Computed values

Within HSE06, Pt4Ni3PdAu4Al4 (#107) is found to have a cell volume per atom of 14 Å^3/atom.
Co4Pd3Pt2 (C2/m) was studied in PBEsol, where its magnetic moment equals 1.0 μ_B/atom.
Cd3S2Se (R3m) was studied in r2SCAN, where its length of lattice vector a equals 4.218 Å, its lattice constant c equals 30.96 Å, its ρ_calc equals 5.015 g/cm³ and its ⟨dNN⟩ equals 2.563 Å.
Within vdW-DF, LuInSe2 (R3m) is found to have a hole effective mass mh* harmonically averaged over directions of 0.231 m_e.
Te4As3PSe2 (#8) was studied in r²SCAN+D3(BJ), where its hole effective mass mh* harmonically averaged over directions equals 0.189 m_e.
Al2Ir (#141) was studied in MACE-MPA-0 (machine-learned potential), where its cell volume per atom equals 16 Å^3/atom.
Within PBEsol, Rb2K2MgBi2 (R-3m) (remark: doubtful: the gap is so narrow that the bands may be inverted) is found to have a hole effective mass mh* harmonically averaged over directions of 1.292 m_e.
Within rev-vdW-DF2, PdGeS4 (#10) is found to have a ρ_calc of 4.522 g/cm³, a ⟨dNN⟩ of 2.395 Å, a length of lattice vector a of 5.361 Å, a length of lattice vector b of 3.495 Å, a lattice constant c of 6.025 Å and a cell angle beta (conventional cell) of 91.45 degrees.
Within HSE06, Ga4Bi2SeS (#119) is found to have a D(E) averaged from about 0.2 eV below to about 0.2 eV above EF of 0.246 states/eV per atom.
MoCl3 (#221) (at 1.5 gigapascals) was studied in r2SCAN, where its cell volume per atom equals 27 Å^3/atom. When MoCl3 (C2/c) at ambient pressure is measured, the volume is 22.32 Å³/atom (diffraction).
Within PBEsol, RuTiTaO6 (#102) (ε_biax = -1.5% in the (001) plane) is found to have a D(E) averaged from about 0.4 eV below to about 0.4 eV above EF of 0.359 states/eV per atom, a spin polarisation in the vicinity of the Fermi level of -50.06 %, a largest on-site spin moment of 0.744 μ_B, an elastic strain energy of 5.747 meV atom⁻¹ and an average in-plane stress (σxx + σyy)/2 (tensile > 0) of -5.300 GPa.
AuRh7 (#225) (uniaxial ε_[110] = +2.4%, ε⊥ = 0) was studied in PBEsol, where its D(E) averaged from about 0.2 eV below to about 0.2 eV above EF equals 1.687 states/eV per atom, its elastic strain energy equals 10.97 meV atom⁻¹ and its applied uniaxial stress (σ > 0 for tension) equals 9.939 GPa.
Within PET-OMAD-S (machine-learned potential), Nb8In (#139) is found to have a formation energy per atom of 0.0 eV atom⁻¹.
Within PBEsol, Hf2TaV3C4 (#164) (same cell size and shape as Ti2TaV3C4) is found to have a magnetic moment of 0.2 μ_B/atom.
Within PET-OMat-S (machine-learned potential), Ti3TaCoAl5 (#99) is found to have a compression modulus of 125 GPa.
ZrHgS2 (R-3m) was studied in HSE06, where its calculated bandgap equals 0.5 eV.
Within MS1, Al7PAs2Sb4 (#160) is found to have a calculated minimum direct band gap of 0.954 eV.
Within PBEsol, CuZn2P2O8 (#2) is found to have a formation energy per atom of -1.8 eV atom⁻¹.
Within HSE06, Ag2Sc2Te3Se (#7) is found to have a calculated minimum direct band gap of 2.577 eV.
Nb3Si5C8 (#156) ([1-100] axis strained uniaxially by -1.2%) was studied in r2SCAN, where its mean strain normal to the load axis equals 0.261 %.
LiSnCl3 (P1) was studied in DD-r²SCANH, where its calculated minimum direct band gap equals 5.467 eV.
TiRhAgAl (I-4m2) (on the lattice of TiCoAgAl) was studied in r²SCAN+rVV10, where its D(E) averaged from about 0.2 eV below to about 0.2 eV above EF equals 0.759 states/eV per atom and its mean Fermi velocity ⟨vF⟩ equals 2.833 10⁵ m/s.
GaSb (ε_biax = -0.8% in the (001) plane) was studied in PET-OMAD-S (machine-learned potential), where its elastic strain energy equals 0.824 meV atom⁻¹ and its average in-plane stress (σxx + σyy)/2 (tensile > 0) equals -0.579 GPa.
Li3Zn (#225) was studied in PBEsol, where its D(E) averaged from about 0.2 eV below to about 0.2 eV above EF equals 0.442 states/eV per atom, its mean Fermi velocity ⟨vF⟩ equals 7.564 10⁵ m/s, its G_VRH equals 9.35 GPa, its Young's modulus (Voigt–Reuss–Hill average) equals 24.94 GPa, its c11 equals 27.90 GPa and its c12 equals 23.62 GPa.
Within HSE06, NiBiF5 (#15) (moments alternating up-down-up-down) is found to have a calculated bandgap of 5.5 eV.
Within MACE-MPA-0 (machine-learned potential), V3Cr4 (R-3) is found to have a compression modulus of 248 GPa.
Within PBEsol, TiTaCo3Cu (#160) is found to have a cell volume per atom of 12 Å^3/atom.
Within HSE06+D3(BJ), TiMoS2Se2 (#156) is found to have a cell volume per atom of 18 Å^3/atom.
Within SevenNet-l3i5 (machine-learned potential), Be2Pb5S5Se2 (#8) is found to have a compression modulus of 17 GPa.
CdHg3Te4 (#121) was studied in vdW-DF3-opt1, where its cell volume per atom equals 35 Å^3/atom.
Within r2SCAN, dolomite-type CdMgC2O6 (#148) is found to have a formation energy per atom of -1.9 eV atom⁻¹.
AgBi2S3F (P21/m) was studied in PBEsol, where its CBM effective mass equals 0.41 m_e.